1. CuPt-ordered Ga₂PAs, +2% (0001) biaxial strain: WC cell volume per atom 22.4 Å³/atom
2. PbSi₅N₈ (#166): DFT-PBEsol cell volume per atom 9.4 Å³/atom
3. Co3Mn (Pm-3m): PET-OMat-S (machine-learned potential) cell volume per atom 10.3 Å³/atom
4. TiHfC₂ (#59): DFT-PBE cell volume per atom 11.5 Å³/atom
5. In₄AsSb₃ (#8), under 0.5 GPa: PET-OMat-S (machine-learned potential) cell volume per atom 34.3 Å³/atom
6. TaNbGe₂ (#123): DFT-PBE cell volume per atom 18.2 Å³/atom
7. LaPd2Sb2 (P4/nmm): DFT-PBEsol cell volume per atom 22.3 Å³/atom
8. KGeI₃ (#221): DFT-r2SCAN cell volume per atom 40.6 Å³/atom
9. NaCl-type MgSe: MACE-MPA-0 (machine-learned potential) cell volume per atom 20.8 Å³/atom
10. Zr₂SrBaO₆ (#123), +2% (001) biaxial strain: rigid-ion Morse (force field) cell volume per atom 15.1 Å³/atom
11. delafossite InAgO₂ (#166), +1% (0001) biaxial strain: PET-MAD-S 1.6 (machine-learned potential) cell volume per atom 15.0 Å³/atom; vs measured: unstrained InAgO2 (R-3m): volume 14.63 Å³/atom (diffraction)
12. NbWS2Se2 (P3m1), +2% biaxial strain in the (0001) plane: PBE+D3(BJ) cell volume per atom 19.9 Å³/atom
13. NbPtS4 (C2/m), at 1 GPa: optB88-vdW cell volume per atom 19.7 Å³/atom
14. Zn₃CdTe₄ (#38): AM05 cell volume per atom 29.6 Å³/atom
15. Ga₅Co₉Y₂Dy₂ (#166): DFT-PBE cell volume per atom 15.1 Å³/atom
16. V₂SrC₂ (#99), ferromagnetic (110) sheets with alternating magnetization: DFT-PBE cell volume per atom 16.9 Å³/atom